DFT results

alpha-calcium digermanide by DFT (PBE) → DOS near E$_F$ (about ±0.2 eV) 0.117 states/eV per atom
tetragonal Ba$_4$TiNbSn$_2$O$_{12}$ (I4/mmm) by DFT (PBEsol) → DOS near E$_F$ (about ±0.4 eV) 0.122 states/eV per atom, ΔH$_{mix}$ relative to Ba$_2$TiSnO$_6$ (P4/mmm) and Ba$_2$NbSnO$_6$ (P4/mmm) -13.63 meV atom⁻¹
monoclinic Bi$_2$Sb$_2$Se$_3$Te$_3$ (C2/m) by DFT-LDA (remark: doubtful: it includes the strain energy of another functional's geometry) → ΔH$_{mix}$ relative to Sb$_4$Se$_3$Te$_3$ (C2/m) and Bi$_4$Se$_3$Te$_3$ (C2/m) -3.551 meV atom⁻¹
YAuGe (P63mc) by DFT (PBEsol) → a-axis lattice constant 4.419 Å, cell length c 7.206 Å, crystallographic density D$_x$ 9.771 g/cm³, average nearest-neighbor distance 2.731 Å, shortest interatomic contact 2.619 Å; vs expt.: a = 4.41, c = 7.309 Å (diffraction)
delta′-niobium(III) nitride by optB88-vdW → DOS near E$_F$ (about ±0.4 eV) 0.203 states/eV per atom
tetragonal Sc$_3$InN$_4$ (P4/mmm), (110) facet, film thickness 11.4 Å by r2SCAN+D3(BJ)-ATM → conduction band minimum below the vacuum level 2.8 eV
alpha-Sr$_2$VO$_4$ (I4/mmm), (001) facet, film thickness 18.8 Å by r2SCAN meta-GGA → net magnetic moment μ 0.1 μ_B/atom
orthorhombic Sc$_4$InN$_5$ (Immm), (010) facet, film thickness 4.6 Å by DFT (PBE) → E$_{surf}$ 1.0 J/m^2